[LAK] PbSe [F-43m]: cell volume per atom = 42.2 Å^3/atom [experiment: PbSe (Fm-3m): volume 28.45 Å³/atom (120 K, diffraction)]
[PBE] B1 hafnium nitride, pressurized to 6 GPa: mean density of states in a window of roughly ±0.2 eV centred on EF = 0.303 states/eV per atom, average Fermi velocity = 10.93 10⁵ m/s, direction-averaged Drude plasma frequency = 9.300 eV, ρ0λ averaged over transport directions = 6.516 10⁻¹⁶ Ω m² [experiment: HfN (Fm-3m): plasma energy 8.09 eV (film, 295 K, Drude-Lorentz fit to published optical spectra)]
[r²SCAN] La2Co2O3Se2 [I4/mmm, No. 139], spin-polarized, FM: computed band gap = 0.00 eV [experiment: La2Co2O3Se2 (I4/mmm): optical gap 1.4 eV (powder, absorption onset)]
[LDA] VWGe2Si2 [P4/mmm, No. 123], -1% isotropic strain within the (001) plane: mean density of states in a window of roughly ±0.2 eV centred on EF = 0.346 states/eV per atom
[PET-OMat-S (machine-learned potential)] MnFePtNi9 [Amm2, No. 38]: enthalpy of formation = -0.09 eV/atom
[LDA] HfSn3S8, nanosheet: ionisation energy = 6.79 eV
[PBEsol] Ga2PSb [P-4m2], +3% biaxial strain in the (001) plane, other dimensions held: E_strain = 18.50 meV/atom, mean in-plane stress σ∥ (positive = tensile) = 3.810 GPa
[PBEsol] BaH2 [Fm-3m]: cell volume per atom = 20.6 Å^3/atom [experiment: BaH2 (Pnma): volume 18.54 Å³/atom (diffraction)]
[GLLB-SC] Sc2Al3BN6 [Cm, No. 8]: computed lowest direct band-gap energy E_dir = 5.081 eV
[PBE] Li2CdSiS4 [I-4, No. 82], -2% [001] uniaxial strain: lowest zone-center optical phonon frequency (negative if imaginary) = 87.89 cm^-1, orientationally averaged electronic relative permittivity εr,∞ = 4.625
[rev-vdW-DF2] HfPtSe4 [P2/m, No. 10]: computed band gap = 0.15 eV
[MACE-MPA-0 (machine-learned potential)] CoNi4Si10 [R-3m], -3% uniaxial strain along [0001]: E_strain = 7.701 meV/atom, stress along the uniaxial loading direction (positive for tension) = -6.367 GPa
[r²SCAN] RbNbSe3 [Amm2, No. 38] (remark: doubtful: the gap is so narrow that the bands may be crossed or inverted): computed lowest direct band-gap energy E_dir = 0.917 eV
[r²SCAN] PbGe3Te4 [Cm, No. 8] (remark: doubtful: it includes the strain energy of another functional's geometry): enthalpy of formation = -0.11 eV/atom
[r²SCAN] ZrTaTi2Si4 [Pmmm, No. 47], pressurized to 6 GPa: computed band gap = 0.00 eV
[PBEsol] ThCr2Si2-type LaCo2P2: mean density of states in a window of roughly ±0.2 eV centred on EF = 0.741 states/eV per atom, DOS spin polarization near EF = 35.84 %, highest spin moment of any atom = 0.391 Bohr magnetons, direction-averaged Drude plasma frequency = 3.862 eV, free-carrier plasma energy in the ab plane = 3.850 eV, c-axis Drude plasma frequency = 3.885 eV [experiment: ordered moment 0.4 μB (tetragonal, for Co)]
[PBEsol+SOC] LiIn [Pm-3m, No. 221]: cell volume per atom = 18.6 Å^3/atom [experiment: LiIn (Fd-3m): volume 19.53 Å³/atom (diffraction)]
[PBEsol] Pd3NiSi4 [R3, No. 146]: enthalpy of formation = -0.44 eV/atom
[AM05] TiMo [R-3m, No. 166], pressurized to 1.5 GPa: cell volume per atom = 15.5 Å^3/atom
[PBE] ordered Si0.5Ge0.5 [Cm, No. 8], -1.6% isotropic strain within the (001) plane: longest Si bond length in the first coordination shell = 2.448 Å, strain along the (001) plane normal = 0.631 %
[r²SCAN] tantalum nitride [P6_3mc, No. 186]: enthalpy of formation = -0.93 eV/atom [experiment: TaN (phase not stated): formation enthalpy -58.2 kcal/mol (298 K)]
[PBEsol] CdZnSSe [P3m1], -3% biaxial strain in the (0001) plane (remark: doubtful: the gap is so narrow that the bands may be inverted): me* = 0.07 m_0
[MACE-MPA-0 (machine-learned potential)] KCu3MnS4 [P-43m, No. 215], +0.75% isotropic strain within the (001) plane: cell volume per atom = 21.3 Å^3/atom
[HSE06@PBE] BN [P-6m2]: computed lowest direct band-gap energy E_dir = 5.803 eV [experiment: BN (hexagonal (layered), P63/mmc): smallest direct gap 6.42 eV (film, 300 K, photocurrent excitation spectroscopy)]